Simulation summary

DFT (PBEsol) run on Hf₄AlC₃ [P6₃/mmc, #194], -0.5% biaxial strain in the (11-20) plane finished: calculated band gap = 0.00 eV
PBEsol+DMFT run on CoPtSi [P4/nmm] finished: calculated band gap = 0.00 eV
hybrid DFT (HSE06) run on GePtS₃Se [Pm, #6], on the lattice of ZrPtS3Se finished: calculated band gap = 1.67 eV
M11 run on Cd₃Be₃S₂Se₄ [P3m1, #156] finished: calculated band gap = 6.67 eV
PBEsol+DMFT run on Mg₅FeS₆ [C2/m, #12] finished: calculated band gap = 1.94 eV
rVV10 run on Si₂H₄O₂SSe [Pc, #7] finished: calculated band gap = 2.84 eV
GLLB-SC run on barium sulfide [Pm-3m, #221], at 6 GPa finished: calculated band gap = 3.13 eV [measured: BaS (Fm-3m) at ambient pressure: band gap 3.88 eV]
DFT (r2SCAN) run on NaCa₄Ta₃O₁₂ [Im-3m, #229] finished: calculated band gap = 3.48 eV
hybrid DFT (HSE06) run on Ba₂CoKN [P4/mmm, #123] finished: calculated band gap = 0.00 eV
evGW@r²SCAN run on Ba₂LaRuO₆ [R-3, #148], +1% uniaxial strain along [0001] finished: calculated band gap = 2.48 eV
SG4 run on MgTa2S4 [Imm2], at 4 GPa (remark: doubtful: the gap is so narrow that the bands may be crossed or inverted) finished: calculated band gap = 0.12 eV
SCAN+rVV10 run on C4H10N12O8 [C2/c], at 3 GPa finished: calculated band gap = 3.20 eV